DFT results

Experiment gives ZnGeN2 (Pna21) a band gap of 3.2 eV. We ran HSE on ZnGeN2 [P-4m2] and found that its calculated energy gap is 2.51 eV.
When Pd4Mo [I4/m, tetragonal] is calculated with r²SCAN, the crystal density is 11.70 g/cm3, the cohesive energy (E_coh) is 4.48 eV/atom and the D(EF) is 0.89 per eV per atom.
We ran r²SCAN on HfZr3Fe8 [R3m] and found that its current spin polarization is -1 %, its smallest principal value of the plasma frequency tensor is 3.29 eV, its plasma frequency maximized over polarization directions is 3.30 eV, its resistivity × mean free path (ρλ) is 16.4 10⁻¹⁶ Ω m², its ρλ along the best axis is 16.4 10⁻¹⁶ Ω m² and its ρλ figure of merit along the least favorable axis is 16.5 10⁻¹⁶ Ω m².
When LiSn2 [P4/mmm] is calculated with r²SCAN, the total solar absorptance of a smooth, flat surface is 9 %, the localized surface plasmon resonance quality factor −ε1/ε2 at 250 nm is 0.40, the reflectance R at λ = 250 nm is 46 % and the visible light transmittance of a film 10 nm thick is 26 %.
We ran r²SCAN on RuVAs [F-43m, cubic] (remark: without LO-TO splitting) and found that its maximum zone-center phonon frequency (no LO-TO splitting) is 259 1/cm.
We ran r²SCAN on LiBiS2 [R-3m] and found that its low-frequency dielectric constant is 180.5.
We ran r2SCAN+rVV10 on Hg4As2BrCl [Pmma, orthorhombic] and found that its volume is 29.1 Å³ per atom.
We ran r2SCAN+D4 on La2SiO4I2 [P21/c, monoclinic] and found that its calculated energy gap is 3.65 eV.
When LaBa4SbTe4 [I4/mmm, tetragonal] is calculated with r2SCAN+rVV10 with independent particles and HSE06's gap, at long wavelengths, the zero-frequency birefringence at the independent-particle level is 0.183 and the zero-frequency IPA refractive index n(0) is 2.75.
We ran full matrix elements in PBEsol, on HSE06's bands on CsH [Pm-3m, cubic] (carriers: holes) and found that its hole mobility calculated with full matrix elements is 140 cm²/(V s).
When Ti3LaBaRbO9 [Pmn21, orthorhombic] is calculated with r²SCAN, the volume is 12.5 Å³ per atom.
As measured, BaZnF4 (Cmc21) has a volume of 14.81 Å³/atom (100 K, diffraction). When BaZnF4 [I41/a] is calculated with r²SCAN, the volume is 16.6 Å³ per atom.
When Sb3O4Cl [P2/c] is calculated with the Bethe-Salpeter equation (on r2SCAN's bands), the total oscillator strength of the lowest bright exciton is 0.14 per nm³, the exciton singlet–triplet splitting is 259.6 meV, the oscillator strength of the first bright exciton along its strongest polarization direction is 0.4 per nm³, the S1 exciton binding energy (BSE) is 0.384 eV and the energy of the first bright exciton relative to the lowest singlet exciton is 0.000 meV.
When KIO3 (P1) is measured, the formation enthalpy is -501.4 kJ/mol, or -1.039 eV/atom (298 K). We ran r²SCAN on KIO3 [Cm, monoclinic] and found that its heat of formation is -0.99 eV/atom.
We ran r2SCAN+rVV10 on In2ONCl [R-3m, rhombohedral] (remark: or more) and found that its highest hole effective mass in any crystal direction is 50 m₀.
We ran r2SCAN+rVV10 on KPbCl3 [R-3] and found that its volume is 33.0 Å³ per atom.
We ran r²SCAN on PtSi2As2 [Pmmn, orthorhombic] (remark: without LO-TO splitting) and found that its maximum zone-center phonon frequency (no LO-TO splitting) is 485 1/cm.
When Sc2OsAg [Fm-3m] is calculated with GGA-PBEsol, the resistivity anisotropy ρ_max/ρ_min is 1.00, the lowest principal resistivity ρ_min at 300 K (phonon scattering only) is 8.94 μΩ·cm, the ρ(300 K) for 8 nm × 8 nm wire is 16.0 μΩ·cm, the Drude transport lifetime τtr at T = 300 K is 19.8 fs, the DFT-PBEsol intraband plasma frequency is 5.26 eV and the Ziman resistivity ρe-ph at T = 77 K is 1.33 μΩ·cm.
When Pd2BaP2 [I4/mmm, tetragonal] (wavelength: 633, thickness: 10) is calculated with PBEsol, for the best-conducting or the mean polarisation (remark: above a zero of ε1 at 2.07 eV that is too damped to count), the lowest plasmon energy for the most conductive or the average polarisation is 12.40 eV.
When ScAgS2 [Fd-3m, cubic] is calculated with G0W0@r2SCAN (with r2SCAN's spin-orbit coupling added), the minimum vertical band gap from one-shot GW with spin-orbit coupling is 2.96 eV and the calculated direct QP gap minus fundamental QP gap (G_0W_0, SOC included) is 0.29 eV.
We ran GGA-PBEsol on RuNiLu2 [Fm-3m, cubic] (wavelength: 633, thickness: 10) and found that its average C_abs/V of a small sphere in water (λ = 700–1350 nm) is 6.3 μm² per μm³ and its imaginary part of the interband dielectric function averaged over 800–2500 nm is 40.6.
When AlCsTe2 [C2/c, monoclinic] is calculated with r2SCAN+rVV10, the crystal density is 4.31 g/cm3, the decomposition energy ΔEd (compound minus competing phases) is -94 meV per atom and the cohesive energy (E_coh) is 3.38 eV/atom.
We ran r²SCAN on CeTi2O6 [P-31m] and found that its ε_inf is 6.48, its frequency of the lowest-lying optic mode at the zone centre is 25 1/cm, its top of the phonon spectrum at Γ with the LO–TO correction applied is 725 1/cm, its wavenumber span over which the real part of the dielectric function ε1 is negative, within 30 to 330 cm⁻¹ is 81 1/cm and its lowest polar transverse optical phonon frequency ωTO is 142 1/cm.
When SrTl2In2 [I4/mmm] is calculated with r²SCAN, the maximum zone-center phonon frequency without the nonanalytic correction is 167 1/cm, the lowest optical phonon frequency is 23 1/cm and the frequency ω for in-phase motion of strontium and its periodic copies is 52 1/cm.
We ran r²SCAN on Rb2Cd(CO3)2 [R-3m] and found that its low-frequency dielectric constant is 7.3.
When NaCs2SbSe4 [I-42m, tetragonal] is calculated with r2SCAN+rVV10, the magnetization M is 0.00 μ_B/atom.
We ran r²SCAN on NiMnSbAs [P3m1, trigonal] and found that its square root of the Fermi-surface average of v_F² is 4.82 10⁵ m/s.
We ran r²SCAN on AlLa3B [Pm-3m, cubic] and found that its calculated energy gap is 0.00 eV.
When BeLiB3N4 [R3m, rhombohedral] is calculated with GGA-PBE, the volume is 10.3 Å³ per atom.
We ran GGA-PBEsol on InHg2LiTe4 [I-42m, tetragonal] and found that its low-frequency dielectric constant is 16.5.
When PaAgO3 [R-3c, rhombohedral] is calculated with HSE, the calculated energy gap is 3.86 eV.
We ran r2SCAN, from the elastic constants on AlFe16Ti7Si8 [Fm-3m, cubic] and found that its longitudinal elastic wave velocity of the polycrystalline aggregate is 8.25 km s⁻¹, its transverse elastic wave velocity vt of the polycrystalline material is 4.86 km s⁻¹ and its θD from the elastic constants Cij is 718 K.